DFT results

BiCuOSe in P4/nmm | vdW-DF-cx | isotropic shear modulus 35.3 GPa | E (polycrystalline average) 93.2 GPa | Poisson's ratio of a randomly oriented polycrystal 0.321 | C11 151 GPa | C12 70.9 GPa | C13 65.1 GPa; vs experimental value: Young's modulus 78.8 GPa (polycrystal, 298 K, ultrasonic pulse echo), Poisson's ratio 0.25
stibnite (Sb$_2$S$_3$) | BEEF-vdW | compressional wave velocity v$_p$ 2.70 km s⁻¹ | shear sound velocity 1.54 km s⁻¹ | Debye temperature T$_D$ 154 K; vs experimental value: Debye temperature 310 K (orthorhombic)
ferroelectric LiTaO3 in R3c | vdW-DF3-opt2 | compressional wave velocity v$_p$ 5.83 km s⁻¹ | shear sound velocity 3.48 km s⁻¹ | Debye temperature T$_D$ 522 K; vs experimental value: longitudinal speed of sound 6.2 km/s (single crystal), transverse speed of sound 3.6 km/s, Debye temperature 527.6 K (trigonal, 298 K, from elastic constants, Hill average of single-crystal elastic constants)
cubic double perovskite Ba$_2$MgWO$_6$ | HSE06+D3 | average volume per atom 12.9 Å³ per atom; vs experimental value: volume 13.32 Å³/atom (diffraction)
B2 ZrCo in Pm-3m | revTPSS | formation energy per atom -0.30 eV per atom; vs experimental value: formation enthalpy -71.6 kJ/mol (298 K, direct synthesis calorimetry)
orthorhombic samarium scandium oxide SmScO$_3$ in Pnma, no. 62 | HSE06 | C33 303 GPa | C44 89.0 GPa | C66 110 GPa
SnGeS3 in P21/c | vdW-DF-cx | formation energy per atom -0.42 eV per atom
KTA (KTiO(AsO$_4$)) | PBE+D3 | ε$_s$ 22.0; vs experimental value: static permittivity 18
rock-salt EuS | PBE | lattice constant a 5.840 Å; vs experimental value: a = 5.968 Å (rocksalt, 298.15 K)
RbCaF3 in Pm-3m | PBE0 | C33 109 GPa | C44 20.8 GPa | C66 20.8 GPa
antifluorite Mg$_2$Pb | PBE | formation energy per atom -0.06 eV per atom; vs experimental value: formation enthalpy -52.72 kJ/mol (antifluorite, 300 K)
Ni31Si12 in P321 | vdW-DF3-opt2 | Ni spin moment 0.00 μB
tetragonal YNi$_2$B$_2$C in I4/mmm, no. 139 | BLYP | compressional wave velocity v$_p$ 6.57 km s⁻¹ | shear sound velocity 3.38 km s⁻¹ | Debye temperature T$_D$ 499 K; vs experimental value: Debye temperature 490 K (calorimetric, specific heat)
rhombohedral B4C in R-3m | RPBE | isotropic shear modulus 174 GPa | E (polycrystalline average) 413 GPa | Poisson's ratio of a randomly oriented polycrystal 0.184 | C11 485 GPa | C12 106 GPa | C13 68.1 GPa; vs experimental value: shear modulus 195.7 GPa (rhombohedral boron carbide, ceramic, 300 K, resonant ultrasound spectroscopy), Young's modulus 450 GPa (technical ceramic), Poisson's ratio 0.17 (ceramic, density 2.52 g/cm3)
Co2Si in Pnma | revTPSS | magnetic moment per atom 0.25 μB per atom
cubic zirconium boride ZrB$_{12}$ in Fm$\bar{3}$m, no. 225 | SCAN | lattice constant a 7.378 Å; vs experimental value: a = 7.408 Å
green phase BaDy$_2$CuO$_5$ | B3LYP | formation energy per atom -2.97 eV per atom
cubic K$_2$Hg(CN)$_4$ in Fd$\bar{3}$m, no. 227 | HSE06 | C33 22.1 GPa | C44 3.0 GPa | C66 3.0 GPa
fluorite CdF2 in Fm-3m | r2SCAN-L | lattice constant a 5.407 Å; vs experimental value: a = 5.4 Å (fluorite, 298 K)
cubic NiS$_2$ | PBE0 | average volume per atom 15.8 Å³ per atom; vs experimental value: volume 15.32 Å³/atom (295 K, diffraction)
orthorhombic cesium mercury selenide Cs$_2$HgSe$_2$ in Pbam, no. 55 | BLYP | formation energy per atom -0.90 eV per atom
natalyite (NaVSi$_2$O$_6$) | r2SCAN+U | formation energy per atom -2.88 eV per atom
wurtzite ZnO in P6$_3$mc, no. 186 | r2SCANh | highest zone-centre mode frequency (LO/TO splitting included) 588 cm⁻¹; vs experimental value: zone-centre LO phonon 574 cm⁻¹ (wurtzite, A1, bulk sample, Raman spectroscopy)
marcasite-type RuAs2 in Pnnm | RPBE | formation energy per atom -0.31 eV per atom